Ag3Tl2BiO6 (C2/m) by HSE06 hybrid DFT -> cell volume per atom 16.9 Å3/atom
cubic BAs (F-43m), -1.5% [001] uniaxial strain by HSE06 hybrid DFT -> cell volume per atom 13.5 Å3/atom; vs observed: unstrained BAs (F-43m): volume = 13.63 Å³/atom (diffraction)
Mn2LaSbAs (Cmcm) by HSE06 hybrid DFT (remark: doubtful) -> cell volume per atom 23.5 Å3/atom
ZnAg2Sr (R3m) by DFT (PBEsol) -> cell volume per atom 23.5 Å3/atom
alpha-GaN, -1.2% [1-100] uniaxial strain by PET-MAD-S 1.6 (machine-learned potential) -> cell volume per atom 11.3 Å3/atom; vs observed: unstrained GaN (P63mc): volume = 11.52 Å³/atom (diffraction)
PdAuIn2 (P-3m1) by OFR2 -> cell volume per atom 20.8 Å3/atom
CuSc2Mg2 (I4/mmm) by HSE06 hybrid DFT -> cell volume per atom 20.9 Å3/atom
Y6P3TeS2 (C2/m) by HSE06 hybrid DFT -> cell volume per atom 23.2 Å3/atom